Simulation summary

Task: estimate the r2SCAN+SOC result for Ti2PdSiGe (Pmc21, No. 26).
Answer: atomic volume 15 Å³/atom

Task: estimate the r2SCAN meta-GGA result for Ag2Cu3 (R-3m).
Answer: atomic volume 14 Å³/atom

Task: estimate the optB88-vdW result for BaSe2 (C2/c, No. 15).
Answer: atomic volume 34 Å³/atom
When it is measured, the volume is 33.10 Å³/atom (diffraction).

Task: estimate the MACE-MPA-0+D3(BJ) (machine-learned potential) result for W3Mo2S5Se5 (Cm, No. 8).
Answer: atomic volume 19 Å³/atom

Task: estimate the SevenNet-0 (machine-learned potential) result for Ag2HgGeSe4 (I-42m, No. 121).
Answer: atomic volume 28 Å³/atom

Task: estimate the DFT (PBEsol) result for In3AlAsSb3 (Cm, No. 8).
Answer: atomic volume 32 Å³/atom

Q: What does rev-vdW-DF2 give for HfTe (P4/nmm, No. 129)?
A: The atomic volume is 25 Å³/atom.

Task: estimate the HSE06 hybrid DFT result for RbKCdO2 (I4mm, No. 107).
Answer: atomic volume 24 Å³/atom

Task: estimate the DFT (PBEsol) result for Co6Zn2CdSi3 (Cmmm, No. 65) (remark: doubtful: it relaxed to a cell whose proportions differ from the given one's by over 8%).
Answer: atomic volume 11 Å³/atom

Task: estimate the DFT (PBEsol) result for ordered Ta0.625Nb0.375Co (Cm, No. 8).
Answer: atomic volume 14 Å³/atom

Task: estimate the DFT (PBEsol) result for Pb2Ti4O9Cl2 (C2/m, No. 12).
Answer: atomic volume 14 Å³/atom

Q: What does Stillinger-Weber (force field) give for ordered CdS0.5Te0.5 (Pmc21, No. 26)?
A: The atomic volume is 29 Å³/atom.